DFT results

CaMgTe₂ in Pna2₁, orthorhombic was studied in r²SCAN, where its ρ equals 3.68 g/cm^3, its energy relative to the most stable decomposition products equals 131 meV per atom and its E_coh equals 3.45 eV/atom.

Within r²SCAN, W₉H₁₁ in R3̄m, rhombohedral is found to have a ρ of 16.72 g/cm^3, an energy relative to the most stable decomposition products of 214 meV per atom, an E_coh of 4.66 eV/atom and a DOS at E_F of 0.23 per eV per atom.

Within HSEsol, CdGaAlS4 in P222 is found to have a magnetization M of 0.0 μ_B/atom.

ZnFeS₂ in P3m1, trigonal was studied in HSE06, where its calculated band gap equals 2.9 eV.

Within r2SCAN+U+rVV10, FeBr₂ (iron(II) bromide) in Pnnm, orthorhombic is found to have a ρ of 4.82 g/cm^3 and an energy relative to the most stable decomposition products of 45 meV per atom. Experiment gives FeBr2 (CdI2 type, P-3m1) a density of 4.64 g/cm³.

KAuP in P6₃/mmc, hexagonal was studied in r²SCAN, where its ρ equals 5.85 g/cm^3, its E_coh equals 2.98 eV/atom and its DOS at E_F equals 0.52 per eV per atom.

NaPdPtZn₃ in C222₁, orthorhombic was studied in r²SCAN, where its elastic shear modulus equals 24 GPa and its E equals 65 GPa.

VRh₃Ge₂ in Pmn2₁, orthorhombic was studied in r²SCAN, where its mean atomic volume equals 14 Å³/atom.

Within r2SCAN+D4, C₂NS₂Cl₃ in P1̄, triclinic is found to have a mean atomic volume of 20 Å³/atom. Experimentally, C2NS2Cl3 (P212121) has a volume of 20.88 Å³/atom (173 K, diffraction).

Within PBE, BaPtTeO6 in P312 is found to have a ΔH_f of -1.4 eV/atom.

K₂Ni₃S₄ in Fmmm, orthorhombic was studied in HSE06, where its calculated min. direct gap equals 2.43 eV.

Within HSE06, Cs₅AuAs₂ in R3̄m, rhombohedral is found to have a calculated min. direct gap of 1.78 eV and a calculated band gap with SOC of 1.30 eV.

KFeHgAs in P4/nmm, tetragonal was studied in r²SCAN, where its mean atomic volume equals 26 Å³/atom.

Within PBE, MgAg₄Ga₄ in R3c, rhombohedral is found to have a magnetization M of 0.0 μ_B/atom.

HgZnMoO4 in F-43m was studied in HSE06, where its calculated min. direct gap equals 4.32 eV.

Within r²SCAN, Li₂CdGe in R3̄m, rhombohedral is found to have a magnetization M of 0.0 μ_B/atom.

Ca₂Co₂O₅ in Ima2, orthorhombic was studied in r2SCAN+U, where its mean atomic volume equals 12 Å³/atom. In the lab, Ca2Co2O5 (Pbcm) shows a volume of 12.01 Å³/atom (300 K, diffraction).

Within r²SCAN, CmHfTaO₆ in P1̄, triclinic is found to have a ρ of 10.16 g/cm^3, an energy relative to the most stable decomposition products of 15 meV per atom and an E_coh of 7.44 eV/atom.

Sr₂PdO₃ in Immm, orthorhombic was studied in G0W0 with the Bethe-Salpeter equation (from r2SCAN) (remark: estimated for the indirect exciton, with the direct one at 2.05 eV), where its calculated optical gap E_opt from G_0W_0 plus the Bethe-Salpeter equation equals 1.66 eV.

Na₂PtSe₂ in Cmmm, orthorhombic was studied in r2SCAN+rVV10, where its mean atomic volume equals 23 Å³/atom.

MgZr₃Pd₄ in Im3̄m, cubic was studied in r²SCAN, where its elastic shear modulus equals 23 GPa and its E equals 66 GPa.

Within r2SCAN+rVV10, VO(OH) (vanadium oxyhydroxide) in P2₁/c, monoclinic is found to have a mean atomic volume of 8 Å³/atom.

Within PBE, HfPt in Pmma is found to have a ρ of 16.74 g/cm^3, an energy relative to the most stable decomposition products of 141 meV per atom, an E_coh of 6.95 eV/atom and a DOS at E_F of 0.87 per eV per atom.

Within HSE06, SiP (silicon phosphide) in R3̄m, rhombohedral is found to have a calculated min. direct gap of 2.72 eV. When SiP (Cmc21) is measured, the band gap is 1.71 eV.